Calculated properties

| Formula | Space group | Case | experiment | Functional | Theoretical band gap [eV] |
|---|---|---|---|---|---|
| orthorhombic trimanganese silicide (Mn₃Si) | Pmmn | (100)-oriented surface, slab thickness = 4.1 Å | bulk Mn3Si (Fm-3m): band gap = 0 eV (a metal, no gap) | HISS | 0.00 |